Task: estimate the DFT-r2SCAN result for ScPt₂Ge (space group P6₃/mmc).
Answer: incompressibility 171 GPa

Q: What does DFT-PBE give for MoBe₂C₂ (space group P6₃/mmc)?
A: The incompressibility is 265 GPa.

Q: What does r2SCAN+rVV10 give for Bi₂O₃ (space group Cmc2₁)?
A: The incompressibility is 28 GPa.
In the lab, Bi2O3 (alpha, monoclinic, P21/c) shows a bulk modulus of 85.4 GPa (powder, 300 K, high-pressure synchrotron XRD).

Q: What does DFT-PBE give for LaCu2Ge2 (space group I4/mmm)?
A: The incompressibility is 93 GPa.

Task: estimate the r2SCAN+rVV10 result for Bi₂Pd₅O₈ (space group P4̄m2).
Answer: incompressibility 145 GPa

Task: estimate the r2SCAN+rVV10 result for LaPtSb (space group F-43m).
Answer: incompressibility 96 GPa

Task: estimate the r2SCAN+rVV10 result for Cu₄IBr₃ (space group P4̄3m).
Answer: incompressibility 51 GPa

Q: What does DFT-r2SCAN give for ZrReTc (space group Imma)?
A: The incompressibility is 245 GPa.

Q: What does DFT-r2SCAN give for ZrPdP (space group Pnma)?
A: The incompressibility is 176 GPa.

Task: estimate the r2SCAN+rVV10 result for HgTh₂N₂S₂ (space group C2/m).
Answer: incompressibility 83 GPa

Q: What does r2SCAN+rVV10 give for MgCd₂S₃ (space group P3̄m1)?
A: The incompressibility is 84 GPa.

Q: What does DFT-r2SCAN give for VMo₂Si₆ (space group C222)?
A: The incompressibility is 211 GPa.